Computed values

When unstrained YTaO4 (C2/c) is measured, the optical gap is 5.0 eV (single crystal, absorption edge from Tauc plots of polarized transmittance). Calculations on M-type YTaO4 (+3% uniaxial strain along [100], other dimensions held) with MS1 yield a calculated minimum direct band gap of 4.670 eV.

Calculations on sodium sulfide (Na2S5) [C2/m] with DFT (LDA) yield a calculated minimum direct band gap of 1.227 eV.

Calculations on Ga3B2P5 [Imm2] with DFT-r2SCAN yield a calculated minimum direct band gap of 1.139 eV.

With M05-2X, we obtain for ZnPbHg2SeTe3 [Pmm2] (on the lattice of ZnCdHg2SeTe3) a calculated minimum direct band gap of 3.477 eV.

As measured, GaP0.6As0.4 (alloy, F-43m) has a smallest direct gap of 2.16 eV (polycrystal, 1e+17 carriers per cm³, 300 K, electroreflectance). Calculations on ordered GaP0.6As0.4 [Cm] with DFT (LDA) yield a calculated minimum direct band gap of 1.118 eV.

With DFT-HSE06, we obtain for ordered Mg0.6Zn0.4O [C2/m] (+1.5% biaxial strain in the (010) plane, other dimensions held) a calculated minimum direct band gap of 4.530 eV, an E_strained − E_unstrained of 5.518 meV atom⁻¹ and an average in-plane normal stress (+ tensile, − compressive) of 6.020 GPa.

Calculations on silver rhodium sulfide (AgRhS2) [R-3m] with DFT (LDA) yield a calculated minimum direct band gap of 0.857 eV.

Calculations on AgBiOSe [P4/nmm] (-1.5% biaxial strain in the (110) plane) with rMGGAC yield a calculated minimum direct band gap of 1.275 eV.

Calculations on ZrSn3S7Se [P3m1] (+3.38% shear strain between [11-20] and [1-100]) with SCAN yield a calculated minimum direct band gap of 1.320 eV.

Calculations on Cu2HfSTe2 [C2/m] with DFT-HSE06 yield a calculated minimum direct band gap of 1.218 eV.

With DD-r2SCANH, we obtain for TlHF2 [R-3m] (+1% uniaxial strain along [0001]) a calculated minimum direct band gap of 7.725 eV.

Calculations on CsPbBr3 [I4/mcm] with DFT-HSE06 yield a calculated minimum direct band gap of 2.546 eV.